DFT results

Task: estimate the PBEsol result for tetragonal ordered ZnS0.5Se0.25Te0.25 [P-4m2].
Answer: G_VRH 29.53 GPa, polycrystalline Young's modulus (Hill) 77.13 GPa, C11 115.8 GPa, C12 31.14 GPa and C13 53.52 GPa

Q: What does TPSS give for Hf2WSb [P4/mmm]?
A: The mean density of states in a window of roughly ±0.2 eV centred on E_F is 0.714 states/eV per atom and the average Fermi velocity is 4.191 10⁵ m/s.

Q: What does MACE-MPA-0 (machine-learned potential) give for trigonal TlCaO6Cl [P312]?
A: The atomic volume is 13.4 Å³ per atom.

Task: estimate the r2SCAN result for rhombohedral Zn2Au2Pd [R-3m] (-0.5% biaxial strain in the (0001) plane).
Answer: mean density of states in a window of roughly ±0.2 eV centred on E_F 0.209 states/eV per atom, energy relative to the unstrained structure 0.575 meV per atom and average in-plane stress (σ_xx + σ_yy)/2 (tensile > 0) -1.182 GPa

Q: What does vdW-DF3-opt1 give for beta-PbO2 (-1.2% biaxial strain in the (100) plane) (remark: without LO-TO splitting)?
A: The highest optical phonon frequency at Γ is 604 cm^-1.
As measured, unstrained PbO2 (P42/mnm) has a highest zone-centre phonon of 653 cm⁻¹ (Raman).

Task: estimate the PET-OMAD-S (machine-learned potential) result for monoclinic Pd2ScMg2 [C2/m] (remark: without LO-TO splitting).
Answer: highest optical phonon frequency at Γ 279 cm^-1

Q: What does SCAN+rVV10 give for orthorhombic ordered Al0.5In0.25Ga0.25P0.25Sb0.75 [Amm2]?
A: The computed band gap is 0.00 eV.

Task: estimate the PBEsol result for rhombohedral SnAu5 [R32] (at 5 GPa).
Answer: mean density of states in a window of roughly ±0.2 eV centred on E_F 0.262 states/eV per atom